Simulation summary

According to HISS, Mn$_2$InGa$_2$ intermetallic (space group Cmmm, No. 65) (remark: not the ground state; doubtful: it relaxed to a cell whose proportions differ from the given one's by over 8%) has a net magnetic moment μ of 1.70 μ_B/atom.

At the r2SCAN+rVV10 level, Fe$_2$CoMn$_2$Ni intermetallic (space group P4mm, No. 99) (using the Fe$_2$CoPt$_2$Ni cell parameters) shows a net magnetic moment μ of 2.63 μ_B/atom.

At the PBEsol+SOC level, barium strontium ruthenium oxide (Ba$_2$SrRuO$_6$) (space group I4/m, No. 87) (remark: not the ground state) shows a net magnetic moment μ of 0.20 μ_B/atom.

At the AM05+U+SOC level, NiC$_2$N$_2$SeS (space group Cm, No. 8) shows a net magnetic moment μ of 0.28 μ_B/atom.

At the PBEsol+SOC level, iron cobalt germanide (Fe$_2$CoGe) (space group P4/mmm, No. 123) shows a net magnetic moment μ of 1.27 μ_B/atom. Experiment gives Fe2CoGe (F-43m) a saturation moment per atom of 1.25 μB (polycrystal, 5 K, SQUID magnetometry at 5 T).

According to OFR2, FeIr$_4$ intermetallic (space group R$\bar{3}$m, No. 166) has a net magnetic moment μ of 0.54 μ_B/atom.

According to r²SCAN, RhCu intermetallic (space group R$\bar{3}$m, No. 166) (using the PtCu cell parameters) has a net magnetic moment μ of 0.29 μ_B/atom.

According to rSCAN, Heusler Co$_2$FeSi has a net magnetic moment μ of 1.49 μ_B/atom. In the lab, it shows a saturation moment per atom of 1.492 μB (L2_1 Heusler, 5 K, SQUID magnetometry).

According to optB88-vdW, Co$_5$Ga intermetallic (space group Cmmm, No. 65) has a net magnetic moment μ of 1.08 μ_B/atom.

At the r2SCAN+rVV10 level, Rb$_2$MnCl$_5$Br (space group I4mm, No. 107) shows a net magnetic moment μ of 0.33 μ_B/atom.

At the TASK level, CoGa2Se4 (space group I-42m) shows a net magnetic moment μ of 0.00 μ_B/atom.

According to r²SCAN, cesium copper lead fluoride (Cs$_2$CuPbF$_6$) (space group Fm$\bar{3}$m, No. 225) has a net magnetic moment μ of 0.10 μ_B/atom.

At the DFT-LDA level, yttrium titanium lead germanide (Y$_4$Ti$_4$Pb$_3$Ge) (space group I4mm, No. 107) shows a net magnetic moment μ of 0.00 μ_B/atom.

At the r2SCAN+D3(BJ) level, ScV$_3$O$_4$Cl$_4$ (space group Fmm2, No. 42) shows a net magnetic moment μ of 0.50 μ_B/atom.

At the GGA-PBEsol level, RuNi8 (space group I4/mmm) shows a net magnetic moment μ of 0.62 μ_B/atom.

At the r2SCAN+rVV10 level, Ti$_4$NbCo$_5$ intermetallic (space group P4/mmm, No. 123) (under 4.5 GPa) shows a net magnetic moment μ of 0.54 μ_B/atom.